Computed values

DFT (PBEsol) run on In₃AlPSb₃ [#160] finished: mean atomic volume = 31 Å^3/atom
DFT (PBE) run on ZnBeO₂ [#156], [1-100] axis strained uniaxially by -1.5% finished: mean atomic volume = 10 Å^3/atom
DFT (PBEsol) run on MoSe₃ (molybdenum triselenide) [#74] finished: mean atomic volume = 22 Å^3/atom
PET-OMat-S+D3(BJ) (machine-learned potential) run on Mo₄S₅Se₃ [#156], +2.4% (0001) biaxial strain finished: mean atomic volume = 19 Å^3/atom
DFT-LDA run on InBNAs [#156] finished: mean atomic volume = 14 Å^3/atom
DFT (PBEsol) run on LiNaAs₂Se₄ [#8], [010] axis strained uniaxially by -2% finished: mean atomic volume = 22 Å^3/atom
DFT (PBEsol) run on Al₂PSb [#123] finished: mean atomic volume = 20 Å^3/atom
DFT (PBEsol) run on In₇P₄As₃ [#8], -1.2% (001) biaxial strain finished: mean atomic volume = 26 Å^3/atom
PET-OMat-S+D3(BJ) (machine-learned potential) run on MgGeO₃ (magnesium metagermanate) [#8], [100] axis strained uniaxially by +1% finished: mean atomic volume = 11 Å^3/atom; vs experimental value: unstrained MgGeO3 (C2/c): volume 10.88 Å³/atom (293 K, diffraction)
SevenNet-l3i5 (machine-learned potential) run on TiTaCN [R3m], at 6 GPa finished: mean atomic volume = 10 Å^3/atom
DFT (PBEsol) run on L12 In₃Sc finished: mean atomic volume = 22 Å^3/atom; vs experimental value: volume 22.18 Å³/atom (diffraction)
DFT (PBEsol) run on Cu₃O₄ [#227] finished: mean atomic volume = 10 Å^3/atom
PET-MAD-S 1.6 (machine-learned potential) run on matlockite-type SrFCl [P4/nmm], -1.5% uniaxial strain along [100] finished: mean atomic volume = 20 Å^3/atom; vs experimental value: unstrained SrFCl (P4/nmm): volume 19.74 Å³/atom (diffraction)
DFT (PBE) run on CrHfCN [R3m] (remark: not the ground state) finished: mean atomic volume = 11 Å^3/atom
PET-OMat-S (machine-learned potential) run on TiHfPb₂O₆ [#87] finished: mean atomic volume = 13 Å^3/atom
DFT (PBE) run on NbTaTe₈ [#89] finished: mean atomic volume = 30 Å^3/atom
PET-OMat-S (machine-learned potential) run on CuRh [#194] finished: mean atomic volume = 13 Å^3/atom
RPBE run on BaSrGa8 [C2/m], +2% uniaxial strain along [100] finished: mean atomic volume = 24 Å^3/atom
PET-OMat-S (machine-learned potential) run on In₂Au [#164] (remark: doubtful: it relaxed to a cell whose proportions differ from the given one's by over 8%) finished: mean atomic volume = 25 Å^3/atom; vs experimental value: In2Au (Fm-3m): volume 22.91 Å³/atom (diffraction)
PET-MAD-S 1.6 (machine-learned potential) run on TiZr₂HfN₄ [#44], +0.75% (001) biaxial strain finished: mean atomic volume = 11 Å^3/atom
PET-OMat-S (machine-learned potential) run on Ni2InSb [Immm] finished: mean atomic volume = 16 Å^3/atom
PET-OMat-S (machine-learned potential) run on ZrSi₂O₆ [#21], [010] axis strained uniaxially by -1% finished: mean atomic volume = 17 Å^3/atom
DFT (PBEsol) run on FeMnTa₂ [#123] finished: mean atomic volume = 14 Å^3/atom
DFT (PBE) run on HfGeSi₂O₈ [#47], [100] axis strained uniaxially by +2.4% finished: mean atomic volume = 10 Å^3/atom
rigid-ion Morse (force field) run on MgO (magnesium oxide) [#223] finished: mean atomic volume = 15 Å^3/atom; vs experimental value: MgO (Fm-3m): volume 9.34 Å³/atom (296 K, diffraction)
DFT (PBEsol) run on Cu₂FCl [#123], external pressure of 4 GPa finished: mean atomic volume = 13 Å^3/atom
r2SCAN meta-GGA run on Pt₃YB [#166] finished: mean atomic volume = 16 Å^3/atom
PBE+D3(BJ) run on Mo₃TaS₈ [#187] finished: mean atomic volume = 18 Å^3/atom
GFN1-xTB (tight binding) run on Co₄GeSi₃ [#146], -3.6% (10-10) biaxial strain finished: mean atomic volume = 11 Å^3/atom
DFT (PBEsol) run on InSc₆AlN₈ [#12] finished: mean atomic volume = 11 Å^3/atom
DFT (PBEsol) run on PbSi₅C₃Ge₃ [#156] finished: mean atomic volume = 17 Å^3/atom
r2SCAN meta-GGA run on ZrCoAs [F-43m] finished: mean atomic volume = 16 Å^3/atom